Within PBEsol, Al₂Zn₂Pd₃ (R3̄m) is found to have a formation enthalpy of -0.64 eV/atom.
Within HSE06, In₃Ag₃Ni₄ (P3̄m1) is found to have a D(E) averaged from about 0.4 eV below to about 0.4 eV above E_F of 0.390 states/eV per atom.
Within PBEsol, a neutral W-on-Hf antisite (site 2 of 3) in Hf3Ti2W3C4 (P3m1) (48-atom cell) is found to have a D(E) averaged from about 0.4 eV below to about 0.4 eV above E_F of 0.702 states/eV per atom.
Within LDA, the (112̄0) surface plane of Nb₄B₂SnS (P6̄m2) (8.2 Å film) (remark: doubtful: it includes the strain energy of another functional's geometry) is found to have a surface energy σ of 2.87 J/m2.
Within HSE06, the point defect Ge(Ga) (site 3 of 4) in Ga₈Ni₄Ca (C2/m) (1 in 16) is found to have a ΔE_sub of 0.53 eV.
Within r²SCAN, a neutral Zr interstitial in MgZr3C2 (P63/mmc) (36-atom cell) is found to have a largest host-atom relaxation distance of 1.540 angstrom.
SiSbSe₃ (R3̄) was studied in rev-vdW-DF2, where its bulk modulus K equals 28 GPa.
GeSi₈C (R3m) was studied in r²SCAN, where its lattice constant a equals 3.728 angstrom and its c lattice constant equals 45.93 angstrom.
Within optB88-vdW, TaPd2 (I4/mmm) is found to have a cell volume per atom of 16.2 Å³/atom. In experiments on TaPd2 (Immm), the volume is 15.36 Å³/atom (diffraction).
The (11-20) surface of Mg2Cd3S3Se2 (R3m) (8.3 Å film) was studied in PBEsol, where its electron affinity equals 4.04 eV.
Sn₂YCa (P4/mmm) was studied in PBEsol, where its D(E) averaged from about 0.4 eV below to about 0.4 eV above E_F equals 0.584 states/eV per atom, its shear modulus (VRH average) equals 26.39 GPa, its isotropic Young's modulus in the Voigt–Reuss–Hill (VRH) scheme equals 67.84 GPa, its elastic constant C11 equals 82.33 GPa, its elastic constant C12 equals 27.10 GPa and its elastic constant C13 equals 39.84 GPa.
In substituting for Zn in Zr5Zn (P4/mmm) (11.1% In) was studied in HSE06, where its D(E) averaged from about 0.4 eV below to about 0.4 eV above E_F equals 0.932 states/eV per atom.